compound & symmetry & method & atomic volume [Å3/atom] & measured \\
\hline
BeBr$_2$ & P4$_2$/nmc & r2SCAN+rVV10 & 24 & BeBr2 (Ibam): volume = 26.77 Å³/atom (diffraction) \\
HfOS & P4/nmm & hybrid DFT (HSE06) & 13 & - \\
BaCa$_6$Mg$_3$Sn$_2$Si$_6$O$_{24}$ & P$\bar{3}$ & r2SCAN+rVV10 & 12 & - \\
DyHg$_7$ & I4/mmm & DFT (r2SCAN) & 24 & - \\